In experiments on unstrained CsCl (Pm-3m), the electronic permittivity is 2.67 (low temperature). Calculations on rock-salt CsCl in Fm-3m (+2% uniaxial strain along [110], other dimensions held) with DFT (PBEsol) yield a wavenumber of the lowest-lying optical phonon at the Brillouin zone centre (negative if imaginary) of 88.69 cm⁻¹ and an average ε_∞ of 2.477. With DFT (PBEsol), we obtain for an atomically thin sheet of GeSe (uniaxial Δa/a_0 = +6%, with a the shortest lattice vector) a lattice parameter a of 4.180 Å, a unit-cell parameter b of 3.926 Å, an avg. NN distance r_NN of 2.482 Å, a thickness between the outermost atoms of 2.631 Å, a smallest first-neighbour distance of selenium of 2.482 Å and a largest Se–ligand distance in the first coordination shell of 2.744 Å. When LaBO3 (Pnma) at ambient pressure is measured, the volume is 12.39 Å³/atom (296 K, diffraction). Calculations on LaBO3 in Pnma (external pressure of 6 GPa) with SevenNet-0 (machine-learned potential) yield a mean atomic volume of 11.9 Å^3/atom. Calculations on MgZr2O5 in Cmcm ((001)-plane biaxial strain: +0.75%) with DFT (PBEsol) yield a largest Mg–ligand distance in the first coordination shell of 2.252 Å and a relative change in the (001) interplanar spacing of -0.518 %. Calculations on ordered In0.5Ga0.5P0.5Sb0.5 in P3m1 ((0001)-plane biaxial strain: +1.2%) with rSCAN (remark: doubtful: so small a gap may close between the k-points) yield a calculated bandgap of 0.04 eV. With DFT (LDA), we obtain for ordered Zn0.5Cd0.5In2Se4 in C2 (uniaxial strain ε = -0.5% along [001]) an electron effective mass of 0.10 m₀. With PET-OMAD-S (machine-learned potential), we obtain for BAlN2 in P-4m2 (-1% biaxial strain in the (001) plane) an E_strained − E_unstrained of 2.458 meV atom⁻¹ and an average in-plane stress (tensile positive) of -4.974 GPa. Calculations on ordered BaHf0.5Zr0.5O3 in P4/mmm (external pressure of 6 GPa) with DFT (PBEsol) yield a lattice parameter a of 4.118 Å, a unit-cell edge length c of 8.238 Å, a D_calc of 7.610 g/cm³, an avg. NN distance r_NN of 2.225 Å, a smallest first-neighbour distance of hafnium of 2.046 Å and a largest Hf–ligand distance in the first coordination shell of 2.059 Å. Calculations on a sheet of HfZrTaSe6 with DFT (PBEsol) yield a lattice parameter a of 3.613 Å, a unit-cell parameter b of 18.82 Å, an avg. NN distance r_NN of 2.616 Å, a thickness between the outermost atoms of 3.255 Å, a smallest first-neighbour distance of tantalum of 2.580 Å and a largest Ta–ligand distance in the first coordination shell of 2.601 Å. Calculations on HfCrCN in R3m (on the lattice of HfWCN) with DFT (PBE) yield an avg. NN distance r_NN of 2.173 Å and an average of the 6 shortest interatomic distances from the Cr site of 2.207 Å. With DFT (r2SCAN), we obtain for ordered MgS0.5Se0.5 in Ima2 a relative energy E_rel (reference: P-4m2 ordering) of 1.236 meV atom⁻¹. With RPBE, we obtain for Al3PAs2 in I-4m2 a mean atomic volume of 23.1 Å^3/atom.